Simulation summary

According to rVV10, InGeCrF6 (space group P3) (uniaxial [11-20] strain of +0.75%) (remark: without LO-TO splitting) has a highest zone-center phonon of 533 cm⁻¹.

At the GAM level, Cu2InAlSeS3 (space group P1) shows a theoretical smallest direct gap of 0.932 eV.

According to PBEsol, K3Na3O2S (space group Cm) has a volume of 24.1 Å³ per atom.

According to MACE-MPA-0 (machine-learned potential), ordered AuIn0.5Al1.5 (space group P-4m2) has a bulk modulus of 85 GPa.

At the HSE06+BSE level, KLiMgO2 (space group C2/m) shows a binding energy of the lowest direct exciton of 0.695 eV, an energy of the lowest bright exciton of 4.500 eV and a refractive index at 589 nm with excitons of 1.785.

At the PET-OMat-S (machine-learned potential) level, La2CuGeAl6 (space group P4mm) shows a bulk modulus of 74 GPa.

According to SevenNet-l3i5 (machine-learned potential), ordered Cs0.5Rb1.5Se (space group P-4m2) has a shear modulus (Hill average) of 5.40 GPa, a Young's modulus (Hill average) of 14.23 GPa, an elastic constant C11 of 19.91 GPa, an elastic constant C12 of 11.28 GPa, an elastic constant C13 of 7.80 GPa and an elastic constant C33 of 23.37 GPa.

At the PBEsol level, Y2SiSe (space group R-3m) (constrained to the Sc2SiSe lattice) shows a density of states within about 0.2 eV of the Fermi level of 0.265 states/eV per atom, a mean Fermi velocity of 4.999 10⁵ m/s, a Drude plasma energy (mean over directions) of 2.911 eV, a Drude plasma energy (in the basal plane) of 3.170 eV, a Drude plasma energy (along c) of 2.306 eV and a resistivity times mean free path, ρλ (mean over directions) of 29.20 10⁻¹⁶ Ω m².

At the PBEsol level, YAu2Al (space group Fm-3m) (remark: doubtful) shows a mean Fermi velocity of 7.871 10⁵ m/s.

At the r2SCAN level, ordered Cs0.25Rb0.75Te (space group Pm) shows a formation energy of -1.04 eV per atom.

At the PBEsol level, CaLaFe2C2 (space group Imma) shows a longitudinal speed of sound in a polycrystal of 4.631 km/s, a transverse speed of sound in a polycrystal of 2.621 km/s and an elastic Debye temperature of 344.5 K.

At the PBEsol+DMFT level, CuO (space group P4_2/mmc) shows a largest lasting moment of a d shell in the paramagnet of 0.830 μB and a largest instantaneous moment of a d shell of 0.936 μB.

According to MACE-MPA-0 (machine-learned potential), Sr3La4O9 (space group R32) has a lowest optical phonon at the zone centre (negative if imaginary) of -55.63 cm⁻¹.

At the r²SCAN+D3(BJ) level, Ba2LaTaO6 (space group R-3) shows a volume of 16.1 Å³ per atom.

At the HLE16 level, MoO3 (space group P6_3) (under biaxial strain of +2.4% in the (10-10) plane) shows a theoretical smallest direct gap of 2.428 eV. As measured, MoO3 (orthorhombic alpha-MoO3, Pnma) has a smallest direct gap of 3.2 eV (nanostructure, diffuse reflectance spectroscopy).

According to r2SCAN, ordered Eu5Mg0.5Cd0.5 (space group I4/mmm) has a transverse speed of sound in a polycrystal of 1.369 km/s and an elastic Debye temperature of 133.3 K.